Computed values

Calculations on Ge2SiN4 (Cc) (at 8 GPa) with HSE06@PBE yield a calculated minimum vertical band gap of 4.627 eV.

Calculations on Hf2N2S (P63/mmc) with DFT-PBEsol yield an average volume per atom of 13.9 Å3/atom.

With DFT-PBEsol, we obtain for YInN2 (P4/nmm) (ε_biax = -0.75% in the (001) plane) a calculated minimum vertical band gap of 0.643 eV.

With DFT-r2SCAN, we obtain for beta-quartz GeO2 (P6222) a CBM effective mass of 0.39 m0.

With GLLB-SC, we obtain for YScGaN3 (P3m1) (ε_biax = +1.5% in the (0001) plane) a CBM effective mass of 0.45 m0.

With MACE-MPA-0 (machine-learned potential), we obtain for alpha-KHF2 (I4/mcm) an average volume per atom of 14.4 Å3/atom. Experiment gives it a volume of 13.68 Å³/atom (diffraction).

With DFT (LDA), we obtain for Ni3Ga2Sn2 (Cm) (+2% uniaxial strain along [100], other dimensions held) a density of states within about 0.2 eV of the Fermi energy of 0.454 states/eV per atom, a ΔE vs. the undeformed cell of 3.279 meV atom⁻¹ and a uniaxial stress (+ tensile, − compressive) of 3.554 GPa.

Calculations on ScAlN2 (P3m1) with DFT-PBE yield a static dielectric constant of 11.9.

Calculations on LiInO2 (I41/amd) (-3% biaxial strain in the (001) plane) with DFT-PBEsol yield a lattice constant a of 4.209 Å, a lattice constant c of 9.864 Å, a D_calc of 5.844 g/cm^3, a ⟨dNN⟩ of 2.119 Å, a shortest center-to-vertex distance in the Li coordination polyhedron of 2.119 Å and a d_max from Li to its first coordination shell of 2.710 Å. As measured, unstrained LiInO2 (tetragonal, α-LiFeO2 type, I41/amd) has a = 4.316, c = 9.347 Å (X-ray diffraction).

With rigid-ion Morse (force field), we obtain for α-quartz SiO2 an average volume per atom of 12.7 Å3/atom. In experiments on it, the volume is 12.62 Å³/atom (diffraction).

Calculations on WMoV2O8 (Cmmm) with PET-OMat-S (machine-learned potential) (remark: doubtful: it relaxed to a cell whose proportions differ from the given one's by over 8%) yield a compression modulus of 196 GPa.

Calculations on zincblende GaSb with PET-OMat-S (machine-learned potential) yield a compression modulus of 46 GPa. In experiments on it, the bulk modulus is 56.1 GPa (4-coordinated).

Calculations on anti-rutile Ti2N (at 4 GPa) with DFT-PBEsol yield a density of states within about 0.2 eV of the Fermi energy of 0.458 states/eV per atom.

Calculations on CdSnO3 (C2/m) with DFT-PBE (remark: doubtful: it includes the strain energy of another functional's geometry) yield a formation energy of -1.21 eV/atom.

Calculations on KLaSn2O6 (P4/mmm) (uniaxial strain ∥ [001]: +1%) with PBE+D3(BJ) yield a CBM effective mass of 0.21 m0.

With DFT-r2SCAN, we obtain for a 2D sheet of AlSe (at the lattice parameters of GaSe) an electron affinity χ of 3.75 eV.